{"compound": "orthorhombic Ni3 Pd3 Sn2", "space_group": "Pmm2", "method": "MACE-MPA-0 (machine-learned potential)", "VRH shear modulus G [GPa]": 42.13, "Young's modulus (Voigt–Reuss–Hill average) [GPa]": 115.4}
{"compound": "trigonal Nb1 O9 Sr3 Zr2", "space_group": "P-3m1", "method": "GGA-PBE", "remark": "doubtful: the cells may differ in a second way, such as a distortion that only some of them made, so their differences needn't come from the stated change", "shortest bond length from Sr to its first coordination sphere [Å]": 2.918}
{"compound": "monoclinic Ag1 Al1", "space_group": "C2/m", "system": "-0.5% biaxial strain in the (100) plane", "method": "optB88-vdW", "computed energy gap [eV]": 0.00}
{"compound": "trigonal Li2 Mg1 O8 P2 Pb1", "space_group": "P-3", "method": "GGA-PBE", "cell length a [Å]": 5.058, "lattice parameter c [Å]": 7.064, "calculated density [g/cm^3]": 4.619, "avg. NN distance r_NN [Å]": 1.745, "shortest bond length from Mg to its first coordination sphere [Å]": 2.121, "longest Mg–X distance (X = first-shell neighbor) [Å]": 2.121}
{"compound": "hexagonal Co2 Cr1 Zr1", "space_group": "P63mc", "method": "GGA-PBE", "formation energy from the elements [eV/atom]": -0.12}
{"compound": "tetragonal Mo2 Ta1 Ti1", "space_group": "P4/mmm", "method": "GGA-PBE", "remark": "without LO-TO splitting", "highest optical phonon frequency at Γ [cm^-1]": 272}
{"compound": "W6FeNi", "space_group": "Pm-3", "method": "GGA-PBE", "atomic volume [Å3/atom]": 14.9}
{"compound": "rhombohedral ordered Ge0.2Si0.8C", "space_group": "R3m", "system": "at 10 GPa", "method": "SevenNet-l3i5 (machine-learned potential)", "remark": "doubtful: it relaxed to a cell whose proportions differ from the given one's by over 8%", "atomic volume [Å3/atom]": 10.8}
{"compound": "wurtzite cadmium sulphide", "space_group": "P63mc", "system": "-1.6% uniaxial strain along [11-20]", "method": "WC", "atomic volume [Å3/atom]": 24.4, "measured": "unstrained CdS (P63mc): volume 25.12 Å³/atom (diffraction)"}
{"compound": "MoReS2Se2", "space_group": "P3m1", "method": "PET-OMat-S (machine-learned potential)", "remark": "doubtful: it includes the strain energy of another functional's geometry", "formation energy from the elements [eV/atom]": -0.47}
{"compound": "zincblende mercuric selenide", "system": "+2.4% biaxial strain in the (111) plane, other dimensions held", "method": "Stillinger-Weber (force field)", "elastic strain energy [meV per atom]": 11.54, "avg. in-plane stress (+ = tension) [GPa]": 2.622}
{"compound": "alpha-molybdenum disilicide", "space_group": "I4/mmm", "system": "+1.2% uniaxial strain along [001]", "method": "GGA-PBE", "remark": "without LO-TO splitting", "highest optical phonon frequency at Γ [cm^-1]": 405, "measured": "unstrained MoSi2 (I4/mmm): highest zone-centre phonon 440 cm⁻¹ (Raman scattering)"}
{"compound": "orthorhombic Hf3 O8 Si1", "space_group": "Immm", "system": "Imm2 order", "method": "r2SCAN meta-GGA", "energy per atom referenced to the Immm atomic arrangement [meV per atom]": 0.000}
{"compound": "rhombohedral ordered LiTa0.5Nb0.5Se3", "space_group": "R3", "method": "SevenNet-l3i5 (machine-learned potential)", "formation energy from the elements [eV/atom]": -0.77}
{"compound": "rhombohedral Bi1 P1 Se1 Te2", "space_group": "R3m", "method": "PBE+D3(BJ)", "VRH shear modulus G [GPa]": 29.12, "Young's modulus (Voigt–Reuss–Hill average) [GPa]": 71.34, "stiffness matrix element C11 [GPa]": 96.88, "stiffness matrix element C12 [GPa]": 19.62, "stiffness matrix element C13 [GPa]": 29.02, "stiffness matrix element C33 [GPa]": 52.09}
{"compound": "aluminum antimonide", "system": "-0.8% biaxial strain in the (001) plane", "method": "GGA-PBEsol", "atomic volume [Å3/atom]": 29.0, "measured": "unstrained AlSb (F-43m): volume 28.86 Å³/atom (diffraction)"}
{"compound": "trigonal C2 Ge3 S2", "space_group": "P3", "system": "+1% biaxial strain in the (0001) plane", "method": "r2SCAN meta-GGA", "out-of-plane strain normal to (0001) [%]": -0.066}
{"compound": "tetragonal Al2 Hf1 O6 Pb1", "space_group": "P4/mmm", "method": "DFT-LDA", "remark": "doubtful: it includes the strain energy of another functional's geometry", "formation energy from the elements [eV/atom]": -2.84}
{"compound": "rhombohedral ordered Mg0.5Zn0.5O", "space_group": "R-3m", "system": "+1% uniaxial strain along [11-20]", "method": "rev-vdW-DF2", "computed energy gap [eV]": 2.24, "measured": "Mg0.5Zn0.5O (alloy, P63mc): band gap 4.5 eV (film)"}
{"compound": "trigonal S3 Se1 V1 W1", "space_group": "P3m1", "method": "DFT-LDA", "magnetic moment [μ_B/atom]": 0.08}
{"compound": "tetragonal Ba2 Bi3 P1 Pd4", "space_group": "P4mm", "method": "PET-OMat-S (machine-learned potential)", "bulk modulus K [GPa]": 49}
{"compound": "trigonal Ag1 Co1 Ga1", "space_group": "P3m1", "system": "spins alternating (10-10) planes", "method": "GGA-PBE", "density of states within about 0.4 eV of the Fermi energy [states/eV per atom]": 0.936, "largest single-site spin moment (m_max) [μ_B]": 1.044, "relative energy (reference: run with ferromagnetic initial moments) [meV per Co atom]": 59.38}
{"compound": "monoclinic Bi5 Ga6 Sb1", "space_group": "Cm", "system": "-4.5% uniaxial strain along [010], other dimensions held", "method": "GGA-PBEsol", "remark": "doubtful", "elastic strain energy [meV per atom]": 16.73}
{"compound": "monoclinic ordered Sn0.125Si0.375Ge0.5", "space_group": "Cm", "system": "-0.75% biaxial strain in the (100) plane", "method": "PET-OMat-S (machine-learned potential)", "atomic volume [Å3/atom]": 23.5}